Simulation summary

LaBiGa2O6 (R32)
functional: HSE06@PBE
computed smallest direct gap: 3.548 eV

SnSSe, 2D sheet
functional: DFT (PBE)
remark: doubtful
electron affinity: 5.43 eV

SiO2 (I4/mmm)
functional: PBE+D3
computed smallest direct gap: 5.265 eV
measured: SiO2 (P42/mnm): optical gap = 8.75 eV (single crystal, 290 K, optical absorption threshold)

anti-CdI2-type Ta2C, +2.4% biaxial strain in the (0001) plane
functional: DFT (PBEsol)
remark: without LO-TO splitting
highest zone-center phonon: 632 cm-1

HfTi7Si8 (Fmmm)
functional: DFT (PBEsol)
volume: 14.5 Å³/atom

HfTi2O6 (P-3m1)
functional: MACE-MPA-0 (machine-learned potential)
volume: 9.9 Å³/atom

V3Fe3Co2 (P-4m2)
functional: PET-OMat-S (machine-learned potential)
formation energy: -0.08 eV/atom

CsLuS2 (P63/mmc), +3% biaxial strain in the (0001) plane
functional: PW91
volume: 29.1 Å³/atom

ScAl3O6 (P-3m1), -3% biaxial strain in the (0001) plane
functional: HSE06 hybrid DFT
computed band gap: 5.88 eV

FePSe3 (R-3), -2.4% biaxial strain in the (0001) plane
functional: vdW-DF-cx
remark: doubtful
computed band gap: 0.00 eV
measured: unstrained FePSe3 (rhombohedral, R-3): optical gap = 1.3 eV

In3Se2S (Cm)
functional: PBE+D3(BJ)
hole mass (harmonic mean over directions): 0.151 m_e

Fe12Pt3Pd (I4/mmm), +2% uniaxial strain along [001], other dimensions held
functional: DFT (PBEsol)
magnetic moment: 2.06 μB/atom

β-Hg2MoO4 (P2_1/c), +2.4% uniaxial strain along [001]
functional: HSE06@PBE
computed smallest direct gap: 2.943 eV

WMo2ReS8 (Pmm2)
functional: GFN1-xTB (tight binding)
remark: doubtful: it relaxed to a cell whose proportions differ from the given one's by over 8%; without LO-TO splitting
highest zone-center phonon: 424 cm-1

MoSSe (P63mc)
functional: rev-vdW-DF2
remark: without LO-TO splitting
highest zone-center phonon: 428 cm-1
measured: MoSSe (Janus 2H-type monolayer, P3m1): highest zone-centre phonon = 444 cm⁻¹ (monolayer, 10 K, Raman)

MnFe2 (C2/m), -0.75% uniaxial strain along [100]
functional: DFT (PBEsol)
remark: doubtful
longest distance from Mn to its first shell of neighbours: 2.452 Å
mean transverse strain: 0.165 %

ordered BaHf0.25Zr0.75O3 (Im-3m), +2% biaxial strain in the (001) plane
functional: PET-OMAD-S (machine-learned potential)
volume: 15.0 Å³/atom

CsCr2O6 (Fd-3m), on the lattice of CsMo2O6
functional: DFT-LDA
density of states within about 0.4 eV of the Fermi level: 0.500 states/eV per atom
spin polarisation near the Fermi level: 52.32 %
largest spin moment on one atom: 0.467 μB

TaVN2 (Cm)
functional: r2SCAN meta-GGA
mean distance from the V site to its 4 nearest neighbours: 1.946 Å

BaHgO2 (R-3m), +0.8% uniaxial strain along [1-100]
functional: DFT-LDA
volume: 22.0 Å³/atom
measured: unstrained BaHgO2 (P6322): volume = 20.59 Å³/atom (diffraction)

FeSi-type RuGe, at 1.5 GPa
functional: r2SCAN meta-GGA
melting point: 1656 K
measured: RuGe (P213) at ambient pressure: melting point = 1778 K (differential thermal analysis)

WC-type VN
functional: DFT (PBEsol)
remark: doubtful
density of states within about 0.2 eV of the Fermi level: 0.151 states/eV per atom

ordered AlP0.25Sb0.75 (P-4m2)
functional: DFT (PBEsol)
volume: 26.9 Å³/atom

GeSi3 (R3m), -2% biaxial strain in the (0001) plane
functional: DFT (PBEsol)
volume: 20.1 Å³/atom